Computed values

r2SCAN meta-GGA gives Sc6Os7Al8Si8 (Fm-3m) a formation energy of -0.72 eV/atom.

r2SCAN meta-GGA predicts that V2Mn3Ge (Cmmm) has a net magnetic moment of 0.83 μB/atom.

r2SCAN+rVV10 predicts that Mg3Be4P4S (R-3m) has a net magnetic moment of 0.00 μB/atom.

r2SCAN meta-GGA predicts that Mg5B4 (P6/mmm) has a volume of 14.4 Å³/atom.

r2SCAN+U gives farringtonite-type Co3(PO4)2 a volume of 12.3 Å³/atom. In experiments on it, the volume is 11.17 Å³/atom (diffraction).

HSE06 hybrid DFT gives ScInS2 (P6_3/mmc) a calculated least direct gap of 2.21 eV.

r2SCAN meta-GGA gives DyPtAu (I4mm) a bulk modulus of 121 GPa.

r2SCAN+U gives CoSc2ZrO6 (P1) (remark: the magnetic order is undecided) a largest atomic moment of 2.62 μB, a magnetisation of 0.15 T and a lead of parallel spins over the best other order of 0.0 meV per magnetic atom.